Calculated properties

LiCoSeS in I2₁2₁2₁ by DFT (r2SCAN) => total magnetic moment per atom 0.00 μB per atom
Cu2MgS2 in Ibam by HSEsol => calculated smallest direct gap 1.41 eV, ρ 4.05 g cm⁻³, energy relative to competing phases 115 meV per atom
yttrium titanium tantalum oxide (YTiTaO₆) in Pc by DFT (r2SCAN) => volume per atom 11.7 A^3/atom
Mn₂Ni₂GeSb in I-42d by DFT (r2SCAN) => ρ 7.41 g cm⁻³, energy relative to competing phases 51 meV per atom, cohesive energy of the solid 4.00 eV atom⁻¹, N(EF) 0.40 per eV per atom
KAlSi in P-3m1 by DFT (r2SCAN) => shear modulus of elasticity 6 GPa, elastic modulus (E) 16 GPa
ZrCoGaAl4 in Pmm2 by DFT (r2SCAN) => volume per atom 15.9 A^3/atom
potassium cobalt ruthenium oxide (KCo₃Ru₄O₁₂) in Im-3 by DFT (r2SCAN) => enthalpy of formation -1.24 eV atom⁻¹
Na2SiO3 in Cmc21 by r2SCAN+rVV10 => volume per atom 12.6 A^3/atom; vs experiment: volume = 12.58 Å³/atom (diffraction)
cesium neodymium bismuth oxide (Cs₂NdBiO₅) in Imma by DFT (r2SCAN) => ρ 5.94 g cm⁻³, energy relative to competing phases 248 meV per atom, N(EF) 0.35 per eV per atom
barium tantalum copper phosphide (Ba₂TaCu₃P₄) in P4₂/nnm by DFT (r2SCAN) => calculated electronic band gap 0.00 eV
Mg(NO₃)₂ in Pa-3 by hybrid DFT (HSE06) => calculated smallest direct gap 5.97 eV
sodium nickel oxide (Na₅Ni₂O₇) in C2/m by r2SCAN+U => calculated electronic band gap 0.00 eV